## alpha-quartz GeO2
HSE06 results
formation enthalpy: -1.68 eV/atom
experiment: formation enthalpy = -132.6 kcal/mol (hexagonal)

## KZn4P3 (R-3m)
r2SCAN results
formation enthalpy: -0.41 eV/atom

## La4Cu (I4/m)
r2SCAN results
formation enthalpy: -0.06 eV/atom

## MgFe2Mo2O8Cl2 (C2/m)
r²SCAN+U results
formation enthalpy: -1.93 eV/atom

## Th4Si3S (I4/mmm)
r²SCAN+rVV10 results
formation enthalpy: -1.10 eV/atom

## CaAlSiH (P3m1)
r2SCAN results
formation enthalpy: -0.47 eV/atom

## Rh6Sn3B2Bi2 (P-62m)
r2SCAN results
formation enthalpy: -0.38 eV/atom

## Zr2Fe3Al (P6_3/mmc)
r2SCAN results
formation enthalpy: -0.31 eV/atom

## Er2Ni2Cd (P4/mbm)
r2SCAN results
formation enthalpy: -0.45 eV/atom

## BiScTe3 (R3m)
r²SCAN+rVV10 results
formation enthalpy: -0.83 eV/atom

## Bi2MgO6 (P-31m)
HSE06 results
formation enthalpy: -1.09 eV/atom

## Tl4Ca3O9 (Cm)
r²SCAN0 results
formation enthalpy: -1.66 eV/atom

## KGa3 (I-4m2)
r²SCAN+rVV10 results
formation enthalpy: -0.23 eV/atom

## Ce2Pt8P (Amm2)
r2SCAN results
formation enthalpy: -0.99 eV/atom

## Fe13Ge3 (Pm-3m)
OFR2 results
formation enthalpy: -0.06 eV/atom

## Lu2Ir3Si5 (Ibam)
r2SCAN results
formation enthalpy: -0.98 eV/atom

## FeAl4Si (I4/mcm)
r2SCAN results
formation enthalpy: -0.13 eV/atom

## Sr6Nb2O11 (P1)
r²SCAN+rVV10 results
formation enthalpy: -3.20 eV/atom

## In2VO5 (Pna2_1)
r²SCAN+U results
formation enthalpy: -2.14 eV/atom

## ZnInGaO4 (R3m)
r2SCAN results
formation enthalpy: -1.88 eV/atom

## SrO (P63/mmc)
r²SCANh results
formation enthalpy: -2.88 eV/atom
experiment: SrO (Fm-3m): formation enthalpy = -592 kJ/mol (298 K, Kubaschewski thermochemical tables)

## Ti2VIn (P4/mmm)
r2SCAN results
formation enthalpy: -0.19 eV/atom

## KPrSiSe4 (P21)
r2SCAN results
formation enthalpy: -1.46 eV/atom

## Fe3GaSn2 (P6/mmm)
r2SCAN results
formation enthalpy: 0.00 eV/atom